Computed values

[vdW-DF-cx] TaVSn2S6TeSe in P3m1: magnetic moment = 0.10 Bohr magnetons per atom
[PBE] L12 Ni3Ge in Pm-3m, on the lattice of Ni3Mn: magnetic moment = 0.00 Bohr magnetons per atom
[PBE] L21 MnFe2Al: magnetic moment = 0.50 Bohr magnetons per atom; vs measured: saturation moment per atom 0.3425 μB (2 K, spontaneous magnetization)
[PBE] MoSeO4 in P2/m: magnetic moment = 0.00 Bohr magnetons per atom